Relaxed structures from a DFT study of Ga on La's site in La2O3 (P-3m1)

They can include metastable forms and reference structures, such as a clean host or a free molecule. Learned potentials proposed many of the starting structures, and made any amorphous part.

A periodic cell (GaLa23O36, charge +1, net moment 1 μB), relaxed in DD-RSH-CAM with forces of up to 0.14 eV/Å left:
60
Lattice="7.8705 0 -6.1266 -3.9353 6.8161 -6.1266 3.9353 6.8161 6.1266" pbc="T T T"
O 5.881 5.916 -8.461
O 1.893 5.799 -8.342
O 4.06 9.003 -8.215
La 3.925 4.61 -7.634
La 1.987 7.98 -7.568
La 5.924 7.914 -7.314
O 5.718 3.832 -6.309
O 7.715 13.214 -6.303
O 2.011 3.487 -6.093
O 7.837 6.672 -6.065
O 3.891 6.826 -6.12
O -0.009 6.87 -6.052
O 2.005 10.129 -6.148
O 5.888 10.241 -6.143
La -2.072 5.765 -4.678
La 3.985 2.3 -4.598
La 1.957 5.639 -4.556
La 5.988 5.562 -4.579
O -2.361 8.282 -4.591
La -0.011 9.017 -4.57
La 5.95 12.577 -4.622
La 3.925 9.074 -4.525
La 7.924 9.13 -4.518
O 6.242 1.411 -4.076
Ga 7.902 2.27 -3.978
O 7.906 4.146 -4.013
O -0.082 4.547 -3.99
O 5.923 7.932 -3.983
O 3.939 11.35 -3.96
O 3.978 4.554 -3.884
O 1.965 7.928 -3.888
O 7.865 11.366 -3.909
O 9.752 5.649 -2.273
O 3.955 2.238 -2.19
O -0.095 8.91 -2.213
O 1.991 12.515 -2.181
O 0.004 2.259 -2.145
O 1.96 5.614 -2.117
O 6.034 5.652 -2.135
O 3.954 9.077 -2.118
O 7.9 9.063 -2.142
La -0.154 4.571 -1.562
La 1.957 1.124 -1.494
La 4.048 4.576 -1.53
La 1.974 7.903 -1.5
La 9.877 7.879 -1.489
La 5.944 7.953 -1.53
La -0.006 11.298 -1.532
La 3.951 11.384 -1.539
La 7.959 4.467 -1.436
O 2.058 3.555 -0.181
O 3.97 6.751 -0.03
O 1.854 10.205 -0.02
O 8.018 6.866 0.094
La 1.957 5.655 1.523
La 3.947 9.099 1.537
La 5.912 5.692 1.552
O 3.94 4.489 2.127
O 5.928 7.976 2.149
O 2.002 7.922 2.16

A periodic cell (GaLa23O36, charge +1, net moment 1 μB), relaxed in DD-RSH-CAM:
60
Lattice="7.8705 0 -6.1266 -3.9353 6.8161 -6.1266 3.9353 6.8161 6.1266" pbc="T T T"
O 5.919 5.771 -8.395
O 1.865 5.851 -8.336
O 3.807 9.025 -8.207
La 3.891 4.58 -7.657
La 5.802 7.916 -7.559
La 1.925 7.952 -7.322
O 5.623 3.74 -6.3
O 1.994 3.52 -6.159
O 3.956 6.81 -6.142
O -0.11 6.92 -6.065
O 5.815 10.238 -6.143
O 7.842 6.662 -6.037
La 4.063 2.317 -4.678
O 6.393 1.301 -4.571
La 5.946 5.602 -4.62
La -1.983 5.703 -4.601
La -0.148 9.081 -4.579
La 7.878 9.073 -4.577
La 5.851 12.534 -4.566
La 1.972 5.617 -4.523
La 3.923 9.101 -4.524
O 7.933 4.113 -4.075
Ga 7.862 2.248 -3.97
O -0.044 4.529 -3.968
O 1.935 7.947 -3.987
O 5.889 7.952 -3.962
O -2.328 8.12 -4.014
O 7.825 11.38 -3.995
O 3.94 4.544 -3.913
O 3.916 11.371 -3.891
O 4.15 2.175 -2.332
O -0.01 2.274 -2.15
O 6.037 5.686 -2.212
O 9.795 5.676 -2.19
O 7.874 9.06 -2.185
O 1.931 5.669 -2.146
O -0.089 8.988 -2.138
O 3.916 9.076 -2.12
O 1.914 12.54 -2.118
La 2.063 1.255 -1.558
La -0.084 4.542 -1.491
La 3.993 4.52 -1.51
La 1.947 7.917 -1.531
La 5.916 7.933 -1.538
La 9.835 7.964 -1.5
La -0.027 11.251 -1.533
La 3.892 11.38 -1.499
La 7.883 4.518 -1.436
O 2.408 3.369 -0.184
O 0.085 13.474 -0.183
O 5.925 3.446 0.011
O 3.977 6.742 0.03
O 1.895 10.223 -0.029
O 7.931 6.8 0.07
La 1.964 5.621 1.526
La 3.939 9.072 1.532
La 5.871 5.713 1.573
O 5.951 8.027 2.135
O 3.924 4.508 2.24
O 1.977 7.917 2.153
